r2SCAN run on tetragonal BaWO4 (remark: the highest of several in any direction) finished: LO phonon frequency at Γ = 901 cm^-1
AM05 run on EuF2 (space group Fm-3m) finished: TO phonon frequency at Γ = 161 cm^-1; vs experiment: zone-centre TO phonon 194 cm⁻¹ (fluorite, 298 K)
optB88-vdW run on Rh2Si (space group Pnma) finished: Rh spin moment = 0.00 Bohr magnetons
SCAN run on α-Na2B4O7 (space group P-1) finished: average volume per atom = 11.1 Å3/atom; vs experiment: volume 10.13 Å³/atom (diffraction)
RPBE run on CsCdInTe3 (space group C2/c) finished: theoretical bandgap = 1.19 eV; vs experiment: band gap 1.78 eV (direct)
r2SCAN run on NaBH4 (space group P42/nmc) finished: average volume per atom = 8.8 Å3/atom
r2SCAN, corrected for spin-orbit coupling run on PbBrF (space group P4/nmm) finished: heat of formation = -1.74 eV/atom
HSE06 run on columbite CoNb2O6 finished: high-frequency dielectric constant ε∞ = 4.86
PBE0 run on C40 TaSi2 finished: average volume per atom = 14.3 Å3/atom; vs experiment: volume 14.47 Å³/atom (diffraction)
revTPSS run on C14 ScFe2 (space group P63/mmc) finished: Sc spin moment = 0.36 Bohr magnetons, Fe spin moment = 1.71 Bohr magnetons
HSE06+D3 run on Cs2Cd3Te4 (space group Ibam) finished: average volume per atom = 36.2 Å3/atom; vs experiment: volume 37.08 Å³/atom (diffraction)
evGW0 run on Cs3Bi2Br9 (space group P-3m1), on the r2SCAN+rVV10 structure finished: theoretical bandgap = 4.28 eV; vs experiment: optical gap 2.6 eV (trigonal layered perovskite derivative, powder, UV-vis diffuse reflectance)
HSEsol run on wurtzite BeO (space group P63mc) finished: highest Γ phonon frequency (with NAC) = 1132 cm^-1; vs experiment: zone-centre LO phonon 32.7 THz
HSE06 run on B2 YAg finished: average volume per atom = 24.2 Å3/atom; vs experiment: volume 23.52 Å³/atom (diffraction)
MS2 run on CsCl-type ZrRu finished: net magnetic moment μ = 0.00 Bohr magnetons per atom
HSE06+D3 run on pyrope (Mg3Al2Si3O12) finished: stiffness matrix element C33 = 315 GPa, stiffness matrix element C44 = 97.7 GPa, stiffness matrix element C66 = 97.7 GPa; vs experiment: C44 91.6 GPa (pyrope, garnet, single crystal, 298 K)
rVV10 run on Heusler Ru2MnSi (space group Fm-3m) (remark: in its own antiferromagnetic order) finished: net magnetic moment μ = 0.00 Bohr magnetons per atom
PBEsol run on spinel HgCr2Se4 finished: theoretical bandgap = 0.00 eV; vs experiment: optical gap 0.84 eV (spinel, 298 K)
HSEsol run on Ag5SbS4 (space group Cmc21) finished: theoretical minimum direct band gap = 1.49 eV; vs experiment: band gap 1.6 eV (stephanite)
DD-RSH-CAM with spin-orbit coupling run on SrAl2O4 (space group P21), on the r2SCAN structure finished: theoretical minimum direct band gap = 8.38 eV; vs experiment: band gap 6.5 eV
BEEF-vdW run on rock-salt AgCl finished: stiffness matrix element C33 = 46.5 GPa, stiffness matrix element C44 = 6.3 GPa, stiffness matrix element C66 = 6.3 GPa; vs experiment: C44 6.25 GPa (NaCl structure, single crystal, 298 K)
r2SCANh run on KNbO3 (space group Pm-3m) finished: length of lattice vector a = 3.984 Å; vs experiment: a = 4.02 Å (E2_1 (perovskite type), listed as cubic, diffraction)
HSEsol run on K2Mo3O10 (space group C2/c) finished: length of lattice vector a = 14.037 Å, b lattice parameter = 7.974 Å, cell length c = 8.782 Å, angle between the a and c axes = 98.93 °
r2SCAN+D3 run on MnP-type CrAs (remark: in its own antiferromagnetic order) finished: net magnetic moment μ = 0.00 Bohr magnetons per atom; vs experiment: CrAs (zincblende, F-43m): saturation moment per atom 1.5 μB (film, 300 K, epitaxial on GaAs(001), field in plane, SQUID magnetometry)